DFT results

As2 Cs1 Na3 Rb2 (R-3m) / HSE06 / lattice constant a: 6.555 Å / lattice constant c: 24.83 Å / density: 2.817 g/cm³ / mean distance to the nearest neighbour: 3.150 Å
V1 W1 (Fd-3m), (111) plane strained biaxially by -0.75% / r2SCAN / lattice constant a: 6.146 Å / density: 13.44 g/cm³ / mean distance to the nearest neighbour: 2.649 Å / shortest distance from W to its first shell of neighbours: 2.650 Å / longest distance from W to its first shell of neighbours: 2.693 Å / strain normal to the (111) plane: 1.053 %
ordered Ga0.5Al0.5N (R3m), (0001) plane strained biaxially by +1% / r2SCAN / lattice constant a: 3.169 Å / lattice constant c: 15.31 Å / density: 4.666 g/cm³ / mean distance to the nearest neighbour: 1.910 Å / shortest distance from N to its first shell of neighbours: 1.885 Å / longest distance from N to its first shell of neighbours: 1.964 Å
B4P2AsSb (R3m), at 6 GPa / PBEsol / lattice constant a: 3.327 Å / lattice constant c: 32.73 Å / density: 4.793 g/cm³ / mean distance to the nearest neighbour: 1.984 Å / shortest distance from Sb to its first shell of neighbours: 2.120 Å / longest distance from Sb to its first shell of neighbours: 2.229 Å
BaTaNO2 (P4mm) / HSE06 / lattice constant a: 4.046 Å / lattice constant c: 4.332 Å / density: 8.531 g/cm³ / mean distance to the nearest neighbour: 2.117 Å
β-WB (Cmcm) / PBEsol / lattice constant a: 3.152 Å / lattice constant b: 8.440 Å / lattice constant c: 3.087 Å / density: 15.75 g/cm³ / mean distance to the nearest neighbour: 2.087 Å [experiment: a = 3.135, b = 8.454, c = 3.066 Å (on the paper's own axes), density 16 g/cm³ (β)]
S1 Se1 Zr1 (P3m1), (0001) plane strained biaxially by +3% / r²SCAN+D3(BJ) / lattice constant a: 3.839 Å / lattice constant c: 5.921 Å / density: 4.444 g/cm³ / mean distance to the nearest neighbour: 2.628 Å / shortest distance from Zr to its first shell of neighbours: 2.584 Å / longest distance from Zr to its first shell of neighbours: 2.717 Å
Cl6 Li1 Rb1 Sn1 (P312), (0001) plane strained biaxially by +1.6% / HSE06 / lattice constant a: 6.692 Å / lattice constant c: 7.240 Å / density: 2.506 g/cm³ / mean distance to the nearest neighbour: 2.569 Å / shortest distance from Sn to its first shell of neighbours: 2.451 Å / longest distance from Sn to its first shell of neighbours: 2.451 Å